compound, space group, system, functional, result, measured
InS, Fm-3m, -, r2SCAN, volume 22.4 Å³/atom, InS (Pnnm): volume = 23.29 Å³/atom (diffraction)
Ti₂CrWMn₂, "P4mm, no. 99", 1/1 superlattice, HSE06, calculated band gap 0.00 eV, -
CsRbMgCdSb2, Pm, 2 + 2 superlattice, HSE06, mean electron mass 0.23 m_e, -
YBiIn₂O₆, "P-6m2, no. 187", 2/2 superlattice, r2SCAN, hole mass (harmonic mean over directions) 1.795 m_e, -